Computed values

[PBEsol] Pb4CdSnTe6 (lead cadmium tin telluride) (P-3m1, no. 164): calculated energy gap = 0.51 eV
[AM05] MnCoNi2 (Pmmm), +0.5% uniaxial strain along [001]: electronic density of states near the Fermi level (within about 0.4 eV) = 1.288 states/eV per atom, largest on-site spin moment = 2.842 μB
[SevenNet-l3i5 (machine-learned potential)] brookite (TiO2): energy relative to anatase = 15.50 meV atom⁻¹
[PBE] Co5Ni5B2 (F-43m): largest on-site spin moment = 1.330 μB
[PBEsol] NiAs-type BiPt (P6_3/mmc, no. 194), pressurized to 4.5 GPa: unit-cell edge length a = 4.309 Å, c-axis lattice parameter = 5.442 Å, crystal density = 15.34 g/cm3, average nearest-neighbor distance = 2.778 Å, minimum first-shell coordination distance d_min of Bi = 2.836 Å, maximum distance from Bi to its first-shell neighbors = 2.836 Å [experiment: BiPt (NiAs type, P63/mmc) at ambient pressure: a = 4.315, c = 5.49 Å (powder, 298 K, X-ray diffraction)]
[HSE03] RbMg4ScAs4 (rubidium magnesium scandium arsenide) (P2/m, no. 10): calculated energy gap = 0.93 eV
[LDA] CuZn7C2 (copper zinc carbide) (P4/mmm, no. 123): average volume per atom = 12.9 Å³/atom
[PBE] Cr3AgN (P-4m2): formation enthalpy = -0.03 eV atom⁻¹
[PBE] CaTiO2Se (P3m1): elastic stiffness constant C13 = 69.20 GPa, elastic stiffness constant C33 = 163.3 GPa, elastic stiffness constant C44 = 59.47 GPa, polycrystalline Poisson's ratio ν (Hill average) = 0.331, aggregate compressional wave velocity VP = 5.887 km/s, polycrystalline transverse sound velocity = 2.961 km/s
[PBE] ZrSiC2 (R3m, no. 160), ε_[0001] = +0.8%, uniaxial: average volume per atom = 13.5 Å³/atom
[PBEsol] HfAlN (Pmn21): average volume per atom = 13.0 Å³/atom
[Stillinger-Weber (force field)] WSSe, two-dimensional crystal, under an in-plane biaxial strain of +2.4%: energy relative to the unstrained structure = 15.50 meV atom⁻¹, mean in-plane 2D stress (positive = tensile) = 3.292 N/m
[LDA] WReS3Se (P3m1, no. 156) (remark: doubtful: it includes the strain energy of another functional's geometry): formation enthalpy = -0.67 eV atom⁻¹
[PBE] intermetallic Fe2CoPd (P4/mmm, no. 123), biaxially strained by -1.5% in the (001) plane: magnetization M = 1.92 μB per atom
[PET-OMat-S (machine-learned potential)] MnCuTe2 (manganese copper telluride) (P4/mmm, no. 123): average volume per atom = 22.1 Å³/atom
[PBE] 4H-Ge (P63/mmc), +2% biaxial strain in the (0001) plane: average volume per atom = 24.8 Å³/atom [experiment: unstrained Ge (Fd-3m): volume 22.64 Å³/atom (298 K, diffraction)]
[WC] InGaSb2 (P3m1): formation enthalpy = -0.07 eV atom⁻¹
[LAK] VMoO5 (Amm2): electronic density of states near the Fermi level (within about 0.2 eV) = 0.200 states/eV per atom, DOS spin polarization near EF = 72.90 %, largest on-site spin moment = 0.755 μB [experiment: VMoO5 (P4/n): ordered moment 0.41 μB (for V, 2 K, neutron powder diffraction)]
[GFN1-xTB (tight binding)] ordered Hf0.25Zr0.25Ti0.5Se2 (Pmm2, no. 25): average volume per atom = 24.1 Å³/atom
[PBEsol] In2PAs (P-4m2), +1.2% shear strain between [110] and [001]: average nearest-neighbor distance = 2.569 Å, minimum first-shell coordination distance d_min of In = 2.555 Å, maximum distance from In to its first-shell neighbors = 2.618 Å
[r2SCAN] MgZn3O4 (P3m1), +0.5% biaxial strain in the (0001) plane: average volume per atom = 11.9 Å³/atom
[PBEsol] InGa2Sb3 (indium gallium antimonide) (I-4m2, no. 119), biaxially strained by +1.2% in the (100) plane (remark: without LO-TO splitting): highest Γ-point phonon frequency = 207 1/cm
[HSE06@PBE] HfSi3C4 (P3m1, no. 156), pressurized to 15 GPa: calculated energy gap = 1.77 eV
[PBE] AsRuO3 (R3m), +1.6% biaxial strain in the (0001) plane, other dimensions held: electronic density of states near the Fermi level (within about 0.2 eV) = 0.640 states/eV per atom